{"formula": "(100) CoPt8 surface", "sg": "I4/mmm", "case": "12.4 Å thick film", "xc": "GGA-PBEsol", "surface energy [J/m²]": 2.41}
{"formula": "Ta2PtNiCu2Al2", "sg": "P-4m2", "xc": "HSE", "density of states within about 0.4 eV of the Fermi level [states/eV per atom]": 0.290}
{"formula": "Cu3O2F2", "sg": "P21/c", "case": "(010) surface, 12.0 Å film", "xc": "r²SCAN", "remark": "doubtful: two programs disagree under PBEsol", "net magnetic moment [μB per atom]": 0.43}
{"formula": "Ti2PS2", "sg": "R-3m", "case": "sheet, 3 layers", "xc": "rVV10", "density of states within about 0.2 eV of the Fermi level [states/eV per atom]": 0.512}
{"formula": "WCo5Al4", "sg": "P4/mmm", "xc": "PET-OMat-S (machine-learned potential)", "lowest optical phonon at the zone centre (negative if imaginary) [cm⁻¹]": 83.94}
{"formula": "SrCaN4", "sg": "C2", "xc": "optB86b-vdW", "density of states within about 0.4 eV of the Fermi level [states/eV per atom]": 0.466}
{"formula": "Mg2RhAu4", "sg": "I4/mmm", "case": "Au(Mg)^{0} center, 28 atoms per supercell, pure elements as reference", "xc": "GGA-PBEsol", "formation energy [eV]": 1.72}
{"formula": "HfZrSbAs", "sg": "P-3m1", "xc": "GGA-PBEsol", "bulk modulus [GPa]": 120}
{"formula": "IrRh3", "sg": "I4/mmm", "xc": "rev-vdW-DF2", "density of states within about 0.2 eV of the Fermi level [states/eV per atom]": 1.133, "mean Fermi velocity [10⁵ m/s]": 4.957}
{"formula": "MgSnFeF6", "sg": "C2", "xc": "PET-OMat-S (machine-learned potential)", "volume [Å³ per atom]": 14.7}
{"formula": "Sc3PdO", "sg": "I4/mcm", "xc": "HSE", "calculated band gap [eV]": 0.00}
{"formula": "CsLaPbF6", "sg": "P3", "case": "neutral F vacancy (4-fold site), 27-atom cell", "xc": "r²SCAN", "calculated widest gap near the Fermi level [eV]": 3.569, "calculated gap between filled and empty levels [eV]": 1.008}
{"formula": "Y3Zn", "sg": "P4/mmm", "xc": "r²SCAN", "density of states within about 0.4 eV of the Fermi level [states/eV per atom]": 1.205}
{"formula": "YCu11Zn", "sg": "P-1", "case": "V(Cu)^{0} center (next to 10 Cu), 26 atoms per supercell, pure elements as reference", "xc": "PET-OMat-S (machine-learned potential)", "formation energy [eV]": 1.02}
{"formula": "Na2LiCoH6", "case": "(110)-oriented film, t ≈ 7 Å, outermost H atoms replaced with Cl", "xc": "GGA-PBEsol", "remark": "doubtful: the cell's symmetry or starting geometry may have kept it from a lower structure", "density of states within about 0.2 eV of the Fermi level [states/eV per atom]": 0.261}
{"formula": "Ge4SSe3", "sg": "Pc", "xc": "r2SCAN+rVV10", "calculated widest gap near the Fermi level [eV]": 1.103, "calculated gap between filled and empty levels [eV]": 1.103, "experimental value": "GeS0.25Se0.75 (alloy, Pnma): band gap = 1.27 eV (nanostructure, diffuse reflectance)"}